DFT results

ordered Mg0.25Zn0.75O in P3m1
functional: DFT-LDA
calculated width of the largest electronic gap close to EF: 1.038 eV
calculated energy of the lowest unoccupied state relative to the highest occupied state: 1.038 eV
expt.: Mg0.25Zn0.75O (alloy, wurtzite, P63mc): band gap 3.8 eV (film, 300 K, optical absorption)

corundum-type In2O3 in R-3c
functional: DFT (PBE)
ΔHf: -1.5 eV atom⁻¹
expt.: formation enthalpy -925.92 kJ/mol (α, 298 K)

Pb3Sn2S5 in C2/m, (010) facet, 11.7 Å film
functional: DFT-LDA
calculated direct gap Eg,dir: 0.919 eV

PtCu2Al2 in C2/m
functional: DFT (PBE)
elastic Debye temperature θD: 299.4 K

ordered Li3OCl0.5Br0.5 in P4/mmm, Ni substitutional on Li (site 2 of 3), 1 in 18
functional: PBEsol+U
total spin moment per cell: 1 μ_B
maximum spin magnetic moment on a single atom: 0.904 μ_B

hcp Al, (10-10) facet, 4.9 Å film
functional: DFT (PBEsol)
density of states N(E) averaged over approximately EF ± 0.2 eV: 0.485 states/eV per atom

L12 MnZn3 in Pm-3m, (111) surface, 8.8 Å film
functional: DFT (PBE)
remark: not the ground state
mean NN distance: 2.670 Å
slab thickness between the outermost nuclei: 6.867 Å
min. internuclear distance: 2.652 Å

γ-P3N5, (100) facet, 6.5 Å film
functional: DFT (r2SCAN)
mean NN distance: 1.620 Å
slab thickness between the outermost nuclei: 5.509 Å
min. internuclear distance: 1.537 Å